First-principles data

Task: estimate the HSE06 result for PdRbPS$_{4}$ in #140.
Answer: calculated bandgap 2.59 eV

Q: What does r²SCAN give for Ho2Pd2In in P4/mbm?
A: The ħω_p is 3.75 eV, the v$_{F}$,rms is 4.94 ×10⁵ m/s, the interconnect figure of merit ρλ is 19.0 ×10⁻¹⁶ Ω m², the lowest Drude plasma frequency is 3.33 eV, the max. plasma freq. is 4.48 eV and the product of resistivity and electron mean free path along the most favourable axis is 14.7 ×10⁻¹⁶ Ω m².

Q: What does r²SCAN give for Li$_{2}$GeSiS$_{4}$ in #31?
A: The hole effective mass along the a axis is 0.17 mₑ, the hole effective mass along b is 1.4 mₑ and the m$_{h}$* (∥ c) is 12 mₑ.

Q: What does r²SCAN give for Mg4ZnTa3N8 in R-3m?
A: The number of 3d electrons per zinc atom in filled states is 10, the E$_{F}$-referenced center of mass of the occupied Zn 3d partial DOS is -7.19 eV, the number of 5d electrons per tantalum atom in filled states is 2.8, the E$_{F}$-referenced center of mass of the occupied Ta 5d partial DOS is -5.46 eV, the number of 2p electrons per nitrogen atom in filled states is 4.5 and the E$_{F}$-referenced center of mass of the occupied N 2p partial DOS is -4.59 eV.

Q: What does r2SCAN+rVV10 give for Pb3Bi2Se6 in R-3m?
A: The calculated bandgap is 0.71 eV.

Q: What does r²SCAN give for FePrSb$_{3}$ in #57?
A: The Bader partial charge averaged over Pr sites is 1.52 e, the Bader partial charge averaged over Fe sites is 0.17 e and the Bader partial charge averaged over Sb sites is -0.56 e.

Task: estimate the r²SCAN result for PtPd$_{2}$Ti in #63.
Answer: D(E$_{F}$) with spin-orbit interaction 0.29 per eV per atom

Q: What does r2SCAN+rVV10 give for VCu$_{2}$Fr$_{2}$Te$_{4}$ in #21?
A: The saturation magnetization is 0.040 T and the spin polarization P at the Fermi energy is 100 %.

Q: What does r²SCAN give for RuHf$_{6}$As$_{2}$ in #189?
A: The D(E$_{F}$) with spin-orbit interaction is 0.71 per eV per atom.

Q: What does r2SCAN shifted to the HSE06 gap give for K3PmDy2O6 in C2/m?
A: The refractive index at 589 nm normal to the ab plane is 1.79, the real part of the refractive index for E ∥ a at 589 nm is 1.87 and the refractive index for 589 nm light polarised parallel to the b-axis is 1.87.

Q: What does r²SCAN give for Y2Pt2Ge in C2/c?
A: The imaginary part of the interband dielectric function at 0.5 eV is 60, the imaginary part of the interband dielectric function at 0.75 eV is 50, the imaginary part of the interband dielectric function at 1 eV is 37, the imaginary part of the interband dielectric function at 1.25 eV is 27, the imaginary part of the interband dielectric function at 1.5 eV is 19 and the imaginary part of the interband dielectric function at 2 eV is 16.

Task: estimate the HSE06 result for Li$_{6}$TeS$_{2}$ in #139.
Answer: calculated smallest valence-to-conduction band separation at the same k-point 3.47 eV, calculated band gap including spin-orbit coupling 3.06 eV and calculated direct gap E$_{g}$,dir with spin-orbit coupling included 3.22 eV

Task: estimate the r²SCAN result for CuIrTi in #63.
Answer: magnitude of e²qQ/h at the Cu site 21.7 MHz and highest nuclear quadrupole resonance frequency of copper 10.8 MHz

Q: What does r²SCAN give for In$_{2}$Au$_{2}$Ag$_{7}$ in #12?
A: The V$_{zz}$(In) is 11.6 ×10²¹ V/m², the η$_{Q}$(In) is 0.44, the magnitude of e²qQ/h at the In site is 216 MHz and the highest nuclear quadrupole resonance frequency of indium is 35.4 MHz.

Q: What does r2SCAN+U give for Mn$_{2}$Cu$_{5}$O$_{10}$ in #2?
A: The ΔE$_{hull}$ is 162 meV per atom and the volumetric mass density is 4.94 g/cm³.

Task: estimate the r²SCAN result for Hg$_{2}$Cu$_{2}$SF$_{6}$ in #227.
Answer: average volume per atom 14.1 Å³ per atom
In experiments on Hg2Cu2SF6 (Fd-3m), the volume is 14.06 Å³/atom (diffraction).

Task: estimate the r²SCAN result for ZrNa$_{8}$P$_{4}$ in #227.
Answer: Zr–P nearest-neighbor distance 2.53 Å, Na–P nearest-neighbor distance 2.94 Å and Na–Zr nearest-neighbor distance 2.95 Å

Q: What does r²SCAN give for beta-Mo$_{2}$NdRbO$_{8}$?
A: The number of 4p electrons per rubidium atom in filled states is 6.0, the occupied Rb 4p band centre relative to the VBM is -8.01 eV, the number of 5d electrons per neodymium atom in filled states is 1.1, the occupied Nd 5d band centre relative to the VBM is -2.73 eV, the number of 4d electrons per molybdenum atom in filled states is 3.4 and the occupied Mo 4d band centre relative to the VBM is -3.59 eV.

Q: What does r2SCAN + SOC give for SnBa$_{2}$S$_{4}$ in #40?
A: The SO split-off energy is 0.11 eV, the valence-band spin splitting Δ$_{v}$ is 0.00 meV, the α (VB spin splitting) is 0.12 eV Å and the conduction band spin-splitting energy is 0.00 meV.

Task: estimate the r²SCAN result for FeLu$_{2}$C$_{4}$ in #72.
Answer: bulk modulus K 164 GPa

Task: estimate the r2SCAN+rVV10 result for C$_{20}$H$_{14}$ClN in #2.
Answer: magnitude of e²qQ/h at the Cl site 67.3 MHz and highest nuclear quadrupole resonance frequency of chlorine 33.7 MHz

Q: What does r²SCAN give for Ga$_{2}$Sc$_{2}$Te in #166?
A: The imaginary part of the interband dielectric function at 3 eV is 11 and the imaginary part of the interband dielectric function at 5 eV is 9.9.

Task: estimate the r2SCAN + SOC result for YZrFe6B4 in Pmmm.
Answer: spin contribution to the magnetization 0.82 T

Task: estimate the r²SCAN result for AlPtPdLa in #187.
Answer: D(E$_{F}$) with spin-orbit interaction 0.48 per eV per atom

Q: What does r²SCAN give for Zr3Rh2PdZnIn2 in Amm2?
A: The V$_{zz}$(Zn) is 1.72 ×10²¹ V/m², the η$_{Q}$(Zn) is 0.57, the magnitude of e²qQ/h at the Zn site is 5.08 MHz, the highest nuclear quadrupole resonance frequency of zinc is 1.44 MHz, the V$_{zz}$(In) is 7.47 ×10²¹ V/m² and the η$_{Q}$(In) is 0.70.

Q: What does r2SCAN+rVV10 give for Cs2CePu2Se6 in C2/m?
A: The electron effective mass along the b axis is 4.5 mₑ and the electron effective mass along [100] is 12 mₑ.

Q: What does r2SCAN+rVV10 give for C18H16 in C2/c?
A: The calculated smallest valence-to-conduction band separation at the same k-point is 2.67 eV.

Task: estimate the HSE06 result for YCeH$_{2}$Br$_{4}$ in #187.
Answer: calculated smallest valence-to-conduction band separation at the same k-point 3.96 eV

Q: What does r²SCAN give for PtCo$_{2}$Sb$_{6}$ in #162?
A: The ħω_p is 3.47 eV, the v$_{F}$,rms is 4.58 ×10⁵ m/s, the interconnect figure of merit ρλ is 19.6 ×10⁻¹⁶ Ω m², the lowest Drude plasma frequency is 3.24 eV, the max. plasma freq. is 3.89 eV and the product of resistivity and electron mean free path along the most favourable axis is 15.3 ×10⁻¹⁶ Ω m².

Task: estimate the r²SCAN result for YPS$_{4}$ (yttrium thiophosphate) in #142.
Answer: hole effective mass in the ab plane 2.2 mₑ and m$_{h}$* (∥ c) 1.1 mₑ

Q: What does HSE06 give for FeTlNa$_{2}$F$_{6}$ in #146?
A: The calculated smallest valence-to-conduction band separation at the same k-point is 4.18 eV and the calculated band gap including spin-orbit coupling is 4.15 eV.

Q: What does r²SCAN give for AgGd$_{3}$SiS$_{7}$ in #173?
A: The Si–S nearest-neighbor distance is 2.10 Å, the Ag–S nearest-neighbor distance is 2.42 Å and the Gd–S nearest-neighbor distance is 2.81 Å.